* In2NAs [P3m1], (11-20) surface, 7.7 Å film: AM05 (remark: doubtful: it includes the strain energy of another functional's geometry) E_surf 0.25 J/m^2
* ordered Mg0.5Zn0.5O [P3m1], Cu substituting for Mg (site 1 of 3), 1 out of 9: HSEsol (remark: doubtful) computed widest DOS gap near the Fermi level EF 2.729 eV; vs measured: Mg0.5Zn0.5O (alloy): band gap = 4.5 eV (film)
* WSiC2 [P-4m2]: DFT-PBEsol (remark: doubtful: the cell and its end members may not have kept one structure) mixing enthalpy with respect to F-43m SiC and F-43m WC 324.0 meV atom⁻¹
* cubic perovskite calcium titanium trioxide: DFT (LDA) unit-cell parameter a 3.808 Å, D_calc 4.090 g/cm3, average nearest-neighbor distance 2.061 Å, average distance d_avg from Ca to the 12 nearest atoms 2.692 Å; vs measured: a = 3.81 Å (E2_1 (perovskite type)); CaTiO3 (Pnma): density = 4 g/cm³
* InAl2N3 [P3m1], neutral In vacancy (site 1 of 2), 36-atom cell: DFT-PBEsol average outward displacement of the defect's nearest neighbors 0.037 Å, maximum host-atom displacement 0.075 Å
* ordered Ga0.2Al0.8P [Cm]: HSE06@PBE computed widest DOS gap near the Fermi level EF 2.240 eV, computed gap between the highest occupied and lowest unoccupied levels 2.240 eV
* wurtzite HgSe [P63mc], (11-20) surface, 8.9 Å film: SCAN electron affinity (EA) 4.65 eV
* In2AlGaAs3Sb [Pm], neutral Sb-site vacancy, 32-site supercell: DFT-HSE06 (remark: doubtful) cell spin magnetic moment 0.000 μB, maximum local spin moment 0.000 μB
* TiSn3O8 [P3m1]: DFT-PBEsol computed bandgap 2.34 eV
* B20 RuGe [P213], (001) surface, 9.8 Å film: DFT-PBE work function Φ 4.56 eV
* TiSnS2Se2 [Pm], freestanding sheet, 4L: PBE+D3(BJ) computed bandgap 0.00 eV
* elemental silicon (Si), (001) face, slab thickness 15.0 Å, H-passivated: HSE06@PBE computed bandgap 1.63 eV; vs measured: bulk Si (cubic, Fd-3m): band gap = 1.09 eV (300 K)
* Ga8Te2Se3S3 [P3m1], Fe substituting for Ga (site 2 of 8), 1 out of 24: PBE+D3(BJ) unit-cell parameter a 3.764 Å, lattice constant c 31.84 Å, mean dopant–neighbour distance over the 4 closest atoms 2.501 Å, change in average atomic volume -0.983 %
* Mn2CoPd(110) [P4/mmm], 6.2-Å-thick slab: DFT-PBEsol work function Φ 4.68 eV
* Na2TaNbO6 [R3]: DFT-PBE D_calc 5.625 g/cm3, average nearest-neighbor distance 2.028 Å, unit-cell parameter a 5.548 Å, lattice constant c 13.82 Å, average distance d_avg from Na to the 6 nearest atoms 2.528 Å
* ZrO2 [P42/nmc], (100) surface, 7.2 Å film: optB88-vdW E_surf 1.39 J/m^2; vs measured: ZrO2 (tetragonal, P42/nmc): mean surface energy = 0.9 J/m² (nanostructure, surface enthalpy, nanocrystalline samples, area from XRD crystallite size, oxide melt solution calorimetry)
* GePb2 [I-4m2], (100) surface, 7.0 Å film: PW91 (remark: doubtful: it includes the strain energy of another functional's geometry) E_surf 0.36 J/m^2
* fluorite calcium difluoride, O substituting for F, 1 out of 16: optB88-vdW computed widest DOS gap near the Fermi level EF 5.816 eV, computed gap between the highest occupied and lowest unoccupied levels 0.000 eV; vs measured: undoped CaF2 (Fm-3m): band gap = 11.8 eV
* anatase hafnium(IV) oxide(001), 5.3-Å-thick slab: DFT-r2SCAN (remark: doubtful: it includes the strain energy of another functional's geometry) E_surf 1.50 J/m^2
* hafnium(IV) selenide (HfSe2) [P6_3/mmc], freestanding sheet, 2L: DFT (LDA) ionization potential (IP) 6.28 eV
* In2Ga3P2As3(010) [Imm2], 4.1-Å-thick slab: DFT (LDA) ionization potential (IP) 5.07 eV
* hcp Cd [P63/mmc], Ag substituting for Cd, under +2% of biaxial strain in the (0001) plane, 4.17% Ag: DFT-PBE unit-cell parameter a 3.096 Å, lattice constant c 5.479 Å, mean dopant–neighbour distance over the 12 closest atoms 3.135 Å, change in average atomic volume -1.467 %
* TiTaSi2 [R-3m], (11-20) surface, 3.6 Å film: DFT-PBE work function Φ 4.40 eV
* In3PAs2 [Pmm2]: DFT-r2SCAN formation enthalpy -0.38 eV/atom